Relaxed structures from a DFT study of Ir on Pb's site in PbTiO3 (P4mm)

They can include metastable forms and reference structures, such as a clean host or a free molecule. Learned potentials proposed many of the starting structures, and made any amorphous part.

A periodic cell (IrO69Pb22Ti23, charge +2, atomic moments summing to 2.8 μB), relaxed in r2SCAN:
115
Lattice="-11.5269 3.8423 0 0 -11.5269 4.4826 -3.8423 7.6846 8.9651" pbc="T T T"
Ir -11.52 3.852 1.355
O -1.883 0.01 1.577
O -11.525 1.959 1.559
O -9.632 3.848 1.577
O -3.875 -1.902 1.671
O -9.626 -0.035 1.677
O -5.77 0.014 1.667
O -7.655 1.945 1.678
O -3.857 1.908 1.684
Ti -2.055 -2.058 2.04
Ti -9.62 -1.969 2.135
Ti -5.805 -1.904 2.125
Ti -9.475 1.785 2.05
Ti -2.038 2.073 2.077
Ti -5.756 1.935 2.152
O -1.934 -1.938 3.784
O -9.6 1.902 3.794
O -1.927 1.951 3.82
O -9.578 5.783 3.815
O -5.765 -5.775 3.902
O -1.893 -5.797 3.892
O -9.632 -1.945 3.896
O -5.782 -1.911 3.886
O -5.763 1.925 3.906
O -2.011 -9.519 3.997
O -9.506 -5.682 4.015
Pb -7.59 -7.665 4.487
Pb -3.862 -7.615 4.516
Pb -7.623 -3.77 4.536
Pb -11.521 -3.729 4.503
Pb -3.842 -3.817 4.587
Pb -11.514 0.042 4.572
Pb -7.663 0.012 4.612
Pb -3.844 0.015 4.587
Pb -7.658 3.873 4.608
Pb -3.842 3.893 4.645
Pb -11.521 3.858 4.651
O -11.522 -5.786 6.07
O -1.914 -3.814 6.145
O -5.743 -7.68 6.163
O -1.896 -7.638 6.179
O -7.639 -5.769 6.176
O -3.817 -5.748 6.161
O -9.611 -3.794 6.184
O -5.754 -3.835 6.164
O -11.517 -1.894 6.166
O -7.683 -1.904 6.19
O -3.834 -1.912 6.151
O -9.604 0.025 6.171
O -5.751 0.005 6.171
O -11.523 1.933 6.167
O -7.688 1.929 6.187
O -3.836 1.934 6.183
O -13.448 3.85 6.167
O -9.597 3.848 6.176
O -5.765 3.848 6.202
O -11.523 5.771 6.181
O -7.678 5.764 6.194
O -13.439 7.687 6.208
O -3.837 5.749 6.279
Ti -5.705 -5.751 6.636
Ti -1.902 -5.698 6.635
Ti -9.457 -5.613 6.553
Ti -5.753 -1.918 6.633
Ti -1.926 -1.91 6.637
Ti -5.763 1.92 6.629
Ti -13.452 5.767 6.642
Ti -9.594 5.768 6.631
Ti -9.602 -1.866 6.653
Ti -9.605 1.927 6.651
Ti -5.754 5.766 6.736
O -5.721 -5.746 8.391
O -13.449 -1.87 8.389
O -9.606 -1.89 8.411
O -5.736 -1.931 8.388
O -13.462 1.914 8.391
O -9.611 1.934 8.409
O -5.743 1.927 8.393
O -13.465 5.767 8.404
O -9.592 5.786 8.394
O -5.858 5.673 8.478
O -13.345 9.516 8.48
Pb -3.852 3.732 8.957
Pb -7.747 3.778 9.004
Pb -11.496 7.63 8.99
Pb -7.756 7.697 8.966
Pb -11.532 -3.821 9.094
Pb -7.628 -3.832 9.116
Pb -3.845 -0.082 9.098
Pb -11.562 -0.004 9.118
Pb -7.673 -0.04 9.097
Pb -11.562 3.791 9.1
Pb -3.833 -3.848 9.186
O -3.845 1.901 10.637
O -5.742 3.806 10.639
O -9.599 -3.845 10.662
O -11.528 -1.928 10.684
O -7.673 -1.924 10.682
O -9.605 0.003 10.678
O -5.762 -0.026 10.679
O -11.533 1.922 10.695
O -7.679 1.917 10.661
O -13.45 3.815 10.689
O -9.609 3.849 10.659
O -11.545 5.762 10.651
O -5.778 -3.848 10.755
O -3.838 -1.917 10.765
O -13.427 -0.003 10.768
Ti -9.601 -1.918 11.094
Ti -9.607 1.931 11.1
Ti -5.764 1.872 11.095
Ti -13.446 -1.917 11.221
Ti -5.749 -1.941 11.222
Ti -13.451 1.9 11.238
O -9.601 -1.922 12.863

A periodic cell (IrO36Pb11Ti12, charge +3), relaxed in r2SCAN with forces of up to 0.24 eV/Å left:
60
Lattice="7.6846 -3.8423 4.4826 3.8423 7.6846 -4.4826 -3.8423 7.6846 4.4826" pbc="T T T"
Ir 3.665 7.507 -3.768
O 3.801 5.841 -2.772
Ti 5.874 5.688 -2.382
O 5.839 5.785 -0.62
O 1.963 9.673 -0.599
O 1.986 1.957 -0.509
O 1.857 5.693 -0.463
Pb 7.647 7.745 0.049
Pb 3.863 3.86 0.072
Pb 7.612 3.89 0.086
Pb -0.008 7.706 0.142
Pb 0.033 11.435 0.103
Pb 3.897 11.49 0.057
Pb 3.926 7.773 0.203
O 1.637 -0.072 1.457
O -0.073 1.633 1.48
O 5.807 -0.004 1.684
O 3.806 1.805 1.707
O 7.7 1.951 1.742
O 1.817 3.805 1.73
O 5.73 3.832 1.677
O 9.679 3.799 1.7
O 3.843 5.737 1.709
O 7.687 5.687 1.729
O -0.014 5.786 1.733
O 1.94 7.706 1.728
O 0.019 9.603 1.708
O 1.876 11.536 1.72
O 5.799 7.739 1.839
O 3.914 9.657 1.833
Ti 1.953 1.955 2.003
Ti 5.755 1.929 2.131
Ti 1.922 5.782 2.119
Ti 9.521 5.858 2.127
Ti 5.736 5.8 2.173
Ti -1.903 9.58 2.228
Ti 1.97 9.587 2.189
Ti 5.929 9.773 2.242
Ti 9.493 1.805 2.268
O 1.842 1.811 3.758
O 5.728 -1.956 3.918
O 5.767 1.906 3.888
O -1.957 5.718 3.94
O 5.744 5.737 3.928
O 1.965 5.821 3.887
O 1.9 9.589 3.95
O 6.367 10.204 4.02
Pb 7.637 0.046 4.511
Pb 3.924 3.901 4.546
Pb 0.067 7.672 4.465
Pb 3.803 7.598 4.592
O 3.847 1.918 6.107
O 1.941 3.856 6.106
O 5.815 -0.008 6.192
O 5.759 3.849 6.214
O 0.01 5.827 6.171
O 3.872 5.788 6.188
O 5.81 7.695 6.245
Ti 5.779 1.958 6.677
Ti 1.969 5.782 6.654

A periodic cell (IrO36Pb11Ti12, charge +2, net moment 3 μB), relaxed in HSE06:
60
Lattice="7.6846 -3.8423 4.4826 3.8423 7.6846 -4.4826 -3.8423 7.6846 4.4826" pbc="T T T"
Ir 3.838 7.685 -3.134
O 3.839 5.817 -2.908
Ti 5.92 5.628 -2.466
O 1.876 5.735 -0.719
O 5.818 5.732 -0.747
O 1.874 9.651 -0.723
O 2.023 1.992 -0.533
Pb 3.875 3.913 0.003
Pb 7.627 3.853 0.008
Pb -0.025 11.419 0.036
Pb -0.042 7.684 0.129
Pb 7.616 7.777 0.074
Pb 3.947 11.465 0.079
Pb 3.862 7.719 0.189
O 1.866 -0.002 1.556
O -0.008 1.871 1.559
O 3.864 1.911 1.628
O 9.653 3.848 1.565
O 1.901 3.881 1.622
O 5.757 3.85 1.609
O 3.83 5.762 1.639
O 7.649 5.753 1.649
O 5.772 -0.002 1.669
O 7.666 1.93 1.651
O -0.008 5.767 1.667
O 1.915 7.687 1.666
O 5.76 7.687 1.677
O 0.003 9.598 1.675
O 3.846 9.606 1.682
O 1.91 11.493 1.662
Ti 2.059 2.074 2.004
Ti 9.458 5.909 2.047
Ti 9.473 1.78 2.051
Ti 5.757 1.931 2.098
Ti 1.905 5.784 2.111
Ti 5.717 5.751 2.123
Ti 1.923 9.576 2.137
Ti -1.927 5.793 2.249
Ti -1.911 9.567 2.25
Ti 5.777 9.609 2.252
O 1.957 1.963 3.722
O 5.769 1.93 3.82
O 1.922 5.775 3.835
O 5.757 5.753 3.843
O 5.683 -1.822 3.938
O 1.926 9.59 3.861
O -1.82 5.684 3.95
O 5.69 9.512 3.953
Pb 7.617 0.114 4.5
Pb 0.113 7.648 4.5
Pb 3.818 7.59 4.561
Pb 3.853 3.837 4.723
O 0.045 5.773 6.144
O 5.769 0.039 6.152
O 3.842 1.909 6.243
O 1.911 3.84 6.241
O 5.779 3.837 6.249
O 5.781 7.648 6.173
O 3.859 5.773 6.25
Ti 1.97 5.764 6.719

A periodic cell (IrO36Pb11Ti12, charge +1, net moment 2 μB), relaxed in HSE06:
60
Lattice="7.6846 -3.8423 4.4826 3.8423 7.6846 -4.4826 -3.8423 7.6846 4.4826" pbc="T T T"
Ir 3.842 7.689 -3.161
O 3.844 5.762 -2.859
Ti 5.872 5.67 -2.43
O 1.877 5.738 -0.703
O 5.821 5.741 -0.713
O 1.879 9.649 -0.699
O 2.005 1.984 -0.564
Pb 3.861 3.882 0.034
Pb 7.664 3.856 0.035
Pb -0.034 7.686 0.127
Pb 7.646 7.746 0.088
Pb -0.015 11.465 0.06
Pb 3.909 11.49 0.092
Pb 3.861 7.712 0.171
O 1.931 -0.002 1.604
O -0.01 1.933 1.607
O 3.861 1.932 1.621
O 7.668 1.911 1.643
O 1.922 3.873 1.615
O 5.771 3.852 1.622
O 9.6 3.851 1.613
O 3.838 5.768 1.643
O 7.66 5.768 1.644
O 5.755 -0.006 1.659
O -0.007 5.757 1.656
O 1.913 7.685 1.662
O 5.762 7.693 1.672
O 0.001 9.605 1.67
O 3.845 9.6 1.681
O 1.922 11.5 1.663
Ti 2.013 2.024 2.028
Ti 9.513 1.824 2.065
Ti 5.758 1.929 2.092
Ti 1.909 5.771 2.107
Ti 5.738 5.755 2.118
Ti 9.504 5.868 2.069
Ti 1.92 9.586 2.134
Ti 5.777 9.612 2.228
O 1.959 1.963 3.744
O 5.765 1.929 3.814
O 1.916 5.757 3.828
O 5.768 5.755 3.838
O 5.687 -1.837 3.908
O -1.832 5.69 3.919
O 5.703 9.528 3.931
O 1.923 9.595 3.857
Pb 7.637 0.066 4.519
Pb 0.064 7.653 4.522
Pb 3.826 7.62 4.577
Pb 3.843 3.835 4.695
O 5.754 0.033 6.142
O 0.031 5.754 6.134
O 3.841 1.917 6.218
O 1.909 3.837 6.214
O 5.78 3.839 6.215
O 3.849 5.768 6.218
O 5.764 7.656 6.157
Ti 5.757 1.942 6.7
Ti 5.766 5.736 6.699
Ti 1.953 5.761 6.687

A periodic cell (IrO36Pb11Ti12, net moment 1 μB), relaxed in HSE06:
60
Lattice="7.6846 -3.8423 4.4826 3.8423 7.6846 -4.4826 -3.8423 7.6846 4.4826" pbc="T T T"
Ir 3.847 7.676 -2.936
O 3.858 5.641 -2.847
Ti 5.819 5.696 -2.412
O 1.916 5.735 -0.698
O 5.819 5.746 -0.693
O 1.925 9.636 -0.685
O 2.012 2.002 -0.597
Pb -0.016 3.865 0.037
Pb 3.856 3.863 0.058
Pb 7.677 3.861 0.058
Pb -0.019 7.682 0.127
Pb 7.676 7.724 0.109
Pb 0.002 11.501 0.054
Pb 3.892 11.51 0.111
Pb 3.874 7.71 0.167
O 1.956 0.001 1.648
O 3.859 1.938 1.626
O 7.682 1.902 1.642
O 0.005 2.026 1.615
O 1.945 3.873 1.62
O 5.787 3.851 1.629
O 0.004 5.75 1.648
O 7.684 5.767 1.648
O 5.755 -0.005 1.657
O 9.579 3.848 1.659
O 3.853 5.763 1.671
O 1.909 7.683 1.67
O 5.792 7.692 1.697
O 0.013 9.615 1.658
O 3.858 9.596 1.706
O 1.958 11.496 1.66
Ti 5.768 1.931 2.094
Ti 9.58 1.853 2.068
Ti 1.973 2.003 2.056
Ti 1.922 5.77 2.114
Ti 5.762 5.757 2.127
Ti 9.576 5.841 2.081
Ti 1.931 9.595 2.134
Ti 5.784 9.614 2.224
O 5.764 1.94 3.814
O 1.954 1.962 3.772
O 5.779 5.739 3.846
O 1.908 5.757 3.834
O 5.692 -1.84 3.894
O -1.826 5.692 3.897
O 5.725 9.54 3.928
O 1.919 9.601 3.856
Pb 0.053 7.659 4.545
Pb 3.841 7.646 4.593
Pb 3.845 3.835 4.681
O 5.742 0.033 6.138
O 0.022 5.754 6.13
O 5.745 7.652 6.131
O 3.85 1.934 6.207
O 1.912 3.839 6.209
O 5.795 3.842 6.19
O 3.846 5.76 6.203
Ti 5.771 1.937 6.676
Ti 5.774 5.749 6.666
Ti 1.942 5.76 6.672

A periodic cell (IrO36Pb11Ti12, charge -1), relaxed in HSE06 with forces of up to 0.10 eV/Å left:
60
Lattice="7.6846 -3.8423 4.4826 3.8423 7.6846 -4.4826 -3.8423 7.6846 4.4826" pbc="T T T"
O 3.852 5.651 -2.826
Ir 3.844 7.677 -2.819
Ti 5.788 5.756 -2.39
O 1.912 5.743 -0.674
O 5.812 5.775 -0.667
O 1.924 9.625 -0.656
O 2.014 2.003 -0.624
Pb 3.848 3.841 0.085
Pb -0.002 3.853 0.057
Pb 7.703 3.865 0.054
Pb -0.013 7.683 0.131
Pb 3.873 7.704 0.073
Pb 7.693 7.702 0.129
Pb 0.009 11.513 0.068
Pb 3.868 11.528 0.126
O 2.029 0.003 1.632
O 7.677 1.888 1.64
O 0.005 2.019 1.639
O 3.863 1.951 1.624
O 5.799 3.85 1.636
O 1.938 3.854 1.617
O 0.004 5.742 1.636
O 0.01 9.621 1.642
O 5.748 -0.006 1.651
O 9.501 3.847 1.656
O 3.856 5.745 1.679
O 7.685 5.778 1.651
O 1.892 7.681 1.679
O 5.799 7.694 1.707
O 3.856 9.617 1.707
O 1.945 11.516 1.656
Ti 1.95 1.942 2.078
Ti 5.77 1.932 2.094
Ti 9.599 1.909 2.086
Ti 1.936 5.76 2.106
Ti 5.766 5.763 2.125
Ti 9.6 5.779 2.104
Ti 1.939 9.603 2.118
Ti 5.775 9.607 2.201
O 1.957 1.942 3.797
O 5.767 1.933 3.816
O 1.911 5.74 3.826
O 5.78 5.745 3.845
O 1.919 9.608 3.839
O 5.691 -1.851 3.874
O -1.825 5.694 3.873
O 5.718 9.552 3.908
Pb 0.024 7.663 4.54
Pb 3.851 7.671 4.601
Pb 3.843 3.835 4.666
O 5.747 0.014 6.14
O 0.02 5.741 6.128
O 5.748 7.669 6.122
O 3.854 1.935 6.195
O 1.926 3.84 6.188
O 5.797 3.843 6.174
O 3.846 5.762 6.185
Ti 5.774 5.767 6.638
Ti 5.772 1.921 6.651
Ti 1.933 5.761 6.651

A periodic cell (IrO36Pb11Ti12, charge +3, net moment 2 μB), relaxed in HSE06 with forces of up to 0.43 eV/Å left:
60
Lattice="7.6846 -3.8423 4.4826 3.8423 7.6846 -4.4826 -3.8423 7.6846 4.4826" pbc="T T T"
Ir 4.248 7.678 -3.784
O 3.941 6.087 -2.718
Ti 5.889 5.637 -2.26
O 1.863 5.916 -0.719
O 1.863 9.459 -0.733
O 1.361 1.392 -0.523
O 5.796 5.682 -0.547
Pb 7.815 3.814 -0.042
Pb 3.89 3.927 0.133
Pb -0.028 7.697 0.113
Pb 3.776 7.691 0.125
Pb 7.71 7.69 0.07
Pb 3.912 11.447 0.177
O 9.884 3.833 1.169
O 5.793 0.025 1.614
O 7.746 2.019 1.601
O 5.74 3.841 1.616
O 7.74 5.652 1.594
O 5.808 7.66 1.599
O 2.054 -0.008 1.695
O 3.847 1.94 1.68
O 1.828 3.845 1.719
O 3.808 5.737 1.663
O 1.916 7.69 1.709
O 3.826 9.626 1.684
O 1.842 11.527 1.733
O 0.095 1.581 1.761
O -0.087 5.826 1.819
O -0.082 9.546 1.836
Ti 5.771 5.757 2.044
Ti 9.564 5.779 2.038
Ti 9.578 1.9 2.053
Ti 5.815 1.956 2.063
Ti 5.777 9.564 2.111
Ti 2.039 2.052 2.196
Ti 1.853 5.796 2.171
Ti 1.855 9.577 2.187
O 5.821 -1.751 3.843
O 5.872 1.891 3.788
O 5.852 5.83 3.774
O 5.794 9.411 3.809
O 1.973 2.022 3.914
O 1.923 5.793 3.889
O -2.505 6.293 3.948
O 1.911 9.566 3.904
Pb 3.812 3.871 4.536
Pb 3.875 7.667 4.507
Pb 7.555 0.161 4.593
Pb 7.557 7.538 4.577
Pb 0.147 7.681 4.577
O 3.88 1.885 6.069
O 5.686 3.852 6.11
O 3.885 5.815 6.086
O 1.959 3.847 6.168
O 0.026 5.743 6.205
O 5.822 -0.01 6.276
O 5.839 7.702 6.291
Ti 1.978 5.785 6.63
Ti 5.61 2.054 6.732
Ti 5.628 5.643 6.748

A periodic cell (IrO36Pb11Ti12, charge +3), relaxed in HSE06:
60
Lattice="7.6846 -3.8423 4.4826 3.8423 7.6846 -4.4826 -3.8423 7.6846 4.4826" pbc="T T T"
Ir 4.185 7.683 -3.872
O 3.925 5.973 -2.824
Ti 5.84 5.639 -2.286
O 1.899 5.893 -0.699
O 1.895 9.483 -0.709
O 5.786 5.67 -0.564
O 1.383 1.367 -0.508
Pb 7.755 3.818 -0.027
Pb 3.881 3.927 0.142
Pb -0.107 3.977 0.132
Pb -0.018 7.693 0.115
Pb 3.797 7.684 0.117
Pb 7.708 7.692 0.072
Pb -0.103 11.404 0.119
Pb 3.899 11.447 0.176
O 10.031 3.835 1.224
O 5.811 0.026 1.616
O 7.775 2.043 1.623
O 5.739 3.833 1.61
O 7.773 5.623 1.607
O 5.828 7.656 1.605
O 1.898 -0.006 1.699
O 0.079 1.703 1.66
O 3.823 1.901 1.687
O 1.847 3.862 1.724
O 3.823 5.744 1.673
O 1.926 7.692 1.705
O 3.832 9.615 1.686
O 1.862 11.511 1.728
O -0.083 5.828 1.82
O -0.079 9.543 1.84
Ti 5.817 1.948 2.069
Ti 9.611 1.858 2.074
Ti 5.784 5.755 2.054
Ti 9.601 5.821 2.063
Ti 5.77 9.568 2.11
Ti 1.994 2.049 2.181
Ti 1.861 5.804 2.177
Ti 1.86 9.571 2.192
O 5.807 -1.784 3.832
O 5.86 1.898 3.788
O 5.849 5.811 3.778
O 5.795 9.447 3.809
O 1.946 2.018 3.906
O 1.934 5.807 3.897
O 1.935 9.569 3.913
O -2.474 6.316 3.962
Pb 3.797 3.866 4.525
Pb 3.872 7.666 4.517
Pb 0.117 7.692 4.596
O 3.882 1.902 6.074
O 5.695 3.852 6.103
O 3.885 5.801 6.1
O 1.938 3.854 6.156
O -0.008 5.791 6.194
O 5.809 0.013 6.293
O 5.828 7.676 6.309
Ti 1.96 5.786 6.618
Ti 5.615 2.066 6.728
Ti 5.628 5.629 6.745

A periodic cell (IrO36Pb11Ti12, charge +3), relaxed in DD-RSH-CAM with forces of up to 0.17 eV/Å left:
60
Lattice="7.6846 -3.8423 4.4826 3.8423 7.6846 -4.4826 -3.8423 7.6846 4.4826" pbc="T T T"
Ir 4.192 7.682 -3.873
O 3.937 5.979 -2.848
Ti 5.84 5.633 -2.294
O 1.916 5.896 -0.735
O 1.914 9.477 -0.747
O 5.78 5.664 -0.583
O 1.393 1.362 -0.511
Pb 7.72 3.825 -0.007
Pb -0.018 7.695 0.131
Pb 3.781 7.688 0.119
Pb 7.706 7.701 0.088
Pb 3.883 3.942 0.156
Pb 3.905 11.432 0.198
O 10.045 3.833 1.23
O 5.811 0.026 1.621
O 0.091 1.696 1.634
O 7.777 2.036 1.624
O 5.752 3.835 1.598
O 7.777 5.636 1.605
O 5.826 7.656 1.61
O 1.887 -0.004 1.7
O 3.824 1.91 1.695
O 1.849 3.869 1.728
O 3.827 5.745 1.675
O 1.923 7.691 1.706
O 3.832 9.607 1.688
O 1.864 11.504 1.735
O -0.087 5.835 1.822
O -0.082 9.535 1.844
Ti 9.611 5.817 2.041
Ti 5.814 1.945 2.067
Ti 9.616 1.86 2.053
Ti 5.786 5.761 2.054
Ti 5.77 9.563 2.122
Ti 1.994 2.056 2.173
Ti 1.86 5.804 2.179
Ti 1.857 9.571 2.199
O 5.813 -1.778 3.83
O 5.86 1.905 3.775
O 5.848 5.805 3.766
O 5.803 9.436 3.809
O 1.939 2.024 3.885
O 1.934 5.814 3.887
O 1.935 9.566 3.907
O -2.463 6.319 3.957
Pb 3.867 7.657 4.54
Pb 7.566 0.147 4.619
Pb 3.788 3.862 4.551
Pb 7.564 7.557 4.609
Pb 0.127 7.689 4.619
O 3.876 1.907 6.089
O 5.69 3.851 6.112
O 3.878 5.792 6.117
O 1.931 3.851 6.166
O -0.01 5.792 6.201
O 5.806 0.016 6.275
O 5.826 7.671 6.294
Ti 1.954 5.783 6.628
Ti 5.615 2.071 6.736
Ti 5.626 5.624 6.754

A periodic cell (IrO36Pb11Ti12, charge +2, net moment 3 μB), relaxed in DD-RSH-CAM:
60
Lattice="7.6846 -3.8423 4.4826 3.8423 7.6846 -4.4826 -3.8423 7.6846 4.4826" pbc="T T T"
Ir 3.838 7.686 -3.112
O 3.838 5.825 -2.89
Ti 5.92 5.624 -2.465
O 5.829 5.712 -0.757
O 1.859 5.72 -0.728
O 1.856 9.666 -0.731
O 2.02 1.991 -0.548
Pb 3.877 3.914 0.014
Pb 7.628 3.855 0.021
Pb -0.027 11.414 0.049
Pb -0.046 7.685 0.144
Pb 7.618 7.785 0.084
Pb 3.952 11.46 0.089
Pb 3.864 7.721 0.221
O 1.858 -0.004 1.572
O -0.008 1.862 1.578
O 3.866 1.913 1.626
O 7.666 1.926 1.647
O 9.662 3.849 1.585
O 1.908 3.882 1.627
O 5.759 3.851 1.61
O 3.833 5.77 1.638
O 7.651 5.759 1.645
O 5.771 -0.005 1.659
O -0.008 5.77 1.667
O 1.917 7.689 1.665
O 5.759 7.69 1.675
O 0.001 9.597 1.678
O 3.845 9.603 1.685
O 1.913 11.493 1.661
Ti 2.062 2.076 2.003
Ti 9.457 5.912 2.049
Ti 9.47 1.778 2.052
Ti 5.759 1.928 2.086
Ti 5.727 5.749 2.117
Ti 1.904 5.781 2.105
Ti 1.918 9.581 2.133
Ti -1.926 5.791 2.246
Ti -1.915 9.57 2.246
Ti 5.779 9.612 2.249
O 1.969 1.971 3.708
O 5.778 1.918 3.797
O 1.915 5.782 3.817
O 5.766 5.759 3.824
O 1.923 9.593 3.846
O 5.684 -1.822 3.916
O -1.821 5.684 3.936
O 5.692 9.515 3.938
Pb 7.614 0.118 4.514
Pb 0.113 7.646 4.512
Pb 3.815 7.583 4.574
Pb 3.854 3.836 4.738
O 0.043 5.766 6.141
O 5.766 0.04 6.154
O 3.842 1.912 6.241
O 1.911 3.838 6.236
O 5.777 3.838 6.25
O 3.856 5.769 6.247
O 5.776 7.648 6.173
Ti 1.965 5.764 6.709

A periodic cell (IrO36Pb11Ti12, charge +1, net moment 2 μB), relaxed in DD-RSH-CAM with forces of up to 0.14 eV/Å left:
60
Lattice="7.6846 -3.8423 4.4826 3.8423 7.6846 -4.4826 -3.8423 7.6846 4.4826" pbc="T T T"
Ir 3.84 7.687 -3.16
O 3.845 5.76 -2.852
Ti 5.873 5.672 -2.426
O 1.873 5.731 -0.712
O 5.825 5.735 -0.721
O 1.874 9.654 -0.708
O 2.003 1.985 -0.58
Pb 7.665 3.857 0.049
Pb 3.863 3.879 0.053
Pb -0.042 7.687 0.135
Pb 7.65 7.751 0.094
Pb -0.018 11.462 0.074
Pb 3.912 11.489 0.104
Pb 3.864 7.715 0.204
O 1.928 -0.002 1.61
O -0.009 1.931 1.616
O 3.86 1.928 1.619
O 7.67 1.911 1.641
O 1.92 3.871 1.619
O 5.769 3.85 1.621
O 9.598 3.851 1.621
O 3.837 5.77 1.641
O 7.662 5.772 1.643
O 5.761 -0.007 1.654
O -0.007 5.766 1.658
O 1.91 7.686 1.661
O 5.766 7.691 1.671
O 0.001 9.601 1.673
O 3.845 9.601 1.682
O 1.923 11.504 1.663
Ti 2.017 2.025 2.034
Ti 9.513 1.826 2.069
Ti 5.758 1.928 2.089
Ti 1.907 5.769 2.106
Ti 5.739 5.75 2.117
Ti 9.505 5.867 2.073
Ti 1.919 9.59 2.13
Ti 5.777 9.611 2.221
O 1.963 1.965 3.736
O 5.77 1.922 3.796
O 1.913 5.762 3.814
O 5.768 5.759 3.822
O 1.923 9.594 3.84
O 5.69 -1.838 3.891
O -1.834 5.691 3.902
O 5.704 9.529 3.913
Pb 7.637 0.069 4.536
Pb 0.061 7.653 4.542
Pb 3.825 7.616 4.589
Pb 3.844 3.832 4.694
O 5.755 0.031 6.145
O 0.03 5.753 6.133
O 3.842 1.919 6.216
O 1.914 3.837 6.213
O 5.777 3.841 6.216
O 3.849 5.763 6.218
O 5.763 7.658 6.159
Ti 5.759 1.941 6.694
Ti 5.767 5.74 6.694
Ti 1.95 5.764 6.682

A periodic cell (IrO36Pb11Ti12, net moment 1 μB), relaxed in DD-RSH-CAM:
60
Lattice="7.6846 -3.8423 4.4826 3.8423 7.6846 -4.4826 -3.8423 7.6846 4.4826" pbc="T T T"
Ir 3.849 7.679 -2.959
O 3.857 5.649 -2.84
Ti 5.821 5.693 -2.412
O 1.912 5.729 -0.714
O 5.821 5.74 -0.708
O 1.922 9.64 -0.701
O 2.015 2.007 -0.61
Pb -0.016 3.862 0.056
Pb 3.858 3.864 0.071
Pb 7.683 3.861 0.077
Pb -0.019 7.682 0.143
Pb 7.674 7.724 0.121
Pb 0.003 11.506 0.074
Pb 3.893 11.508 0.122
Pb 3.874 7.71 0.18
O 3.86 1.941 1.625
O 7.681 1.901 1.641
O 0.005 2.025 1.624
O 1.948 3.874 1.62
O 5.789 3.852 1.632
O 0.005 5.751 1.649
O 7.684 5.77 1.647
O 1.956 0 1.662
O 5.754 -0.005 1.655
O 9.582 3.848 1.67
O 3.855 5.766 1.67
O 1.912 7.684 1.669
O 5.789 7.693 1.694
O 0.013 9.614 1.66
O 3.858 9.595 1.704
O 1.959 11.495 1.659
Ti 5.768 1.93 2.091
Ti 9.576 1.851 2.066
Ti 1.974 2.003 2.053
Ti 1.923 5.77 2.112
Ti 5.763 5.758 2.126
Ti 9.574 5.841 2.08
Ti 1.93 9.595 2.133
Ti 5.782 9.611 2.223
O 5.765 1.939 3.798
O 1.956 1.965 3.756
O 5.781 5.74 3.832
O 1.906 5.757 3.819
O 1.919 9.601 3.843
O 5.688 -1.836 3.88
O -1.823 5.688 3.884
O 5.721 9.534 3.916
Pb 3.839 7.646 4.606
Pb 0.046 7.659 4.562
Pb 3.844 3.834 4.7
O 5.741 0.033 6.136
O 0.022 5.751 6.128
O 5.745 7.652 6.13
O 3.849 1.933 6.21
O 1.913 3.838 6.213
O 5.793 3.842 6.194
O 3.845 5.76 6.206
Ti 5.772 1.934 6.674
Ti 1.939 5.761 6.67
Ti 5.774 5.751 6.665

A periodic cell (IrO36Pb11Ti12, charge -1), relaxed in DD-RSH-CAM with forces of up to 0.16 eV/Å left:
60
Lattice="7.6846 -3.8423 4.4826 3.8423 7.6846 -4.4826 -3.8423 7.6846 4.4826" pbc="T T T"
O 3.852 5.653 -2.809
Ir 3.846 7.679 -2.819
Ti 5.79 5.752 -2.395
O 1.908 5.739 -0.692
O 5.815 5.771 -0.685
O 1.92 9.627 -0.674
O 2.018 2.008 -0.638
Pb -0.001 3.845 0.08
Pb 3.85 3.842 0.098
Pb 7.711 3.865 0.077
Pb -0.014 7.684 0.147
Pb 3.874 7.705 0.077
Pb 7.692 7.702 0.141
Pb 0.009 11.521 0.091
Pb 3.869 11.527 0.139
O 7.676 1.886 1.638
O 3.865 1.954 1.623
O 1.942 3.856 1.616
O 5.801 3.85 1.638
O 0.005 5.743 1.637
O 7.684 5.781 1.649
O 0.01 9.622 1.644
O 2.03 0.002 1.651
O 5.747 -0.006 1.651
O 0.005 2.021 1.659
O 9.503 3.847 1.673
O 3.857 5.745 1.677
O 1.892 7.682 1.675
O 5.799 7.694 1.703
O 3.856 9.617 1.703
O 1.948 11.514 1.654
Ti 1.952 1.945 2.072
Ti 5.771 1.932 2.091
Ti 9.596 1.906 2.081
Ti 1.938 5.762 2.103
Ti 5.766 5.764 2.122
Ti 9.597 5.781 2.099
Ti 1.94 9.601 2.116
Ti 5.771 9.604 2.198
O 1.958 1.943 3.777
O 5.768 1.932 3.8
O 1.911 5.741 3.809
O 5.781 5.747 3.83
O 1.919 9.607 3.825
O 5.686 -1.847 3.859
O -1.82 5.69 3.859
O 5.712 9.545 3.892
Pb 0.016 7.663 4.562
Pb 3.849 7.67 4.614
Pb 3.842 3.834 4.684
O 5.745 0.015 6.138
O 0.02 5.738 6.125
O 5.746 7.668 6.121
O 3.853 1.935 6.197
O 1.927 3.839 6.191
O 5.796 3.843 6.177
O 3.846 5.762 6.188
Ti 5.773 1.919 6.648
Ti 1.931 5.762 6.648
Ti 5.775 5.768 6.636
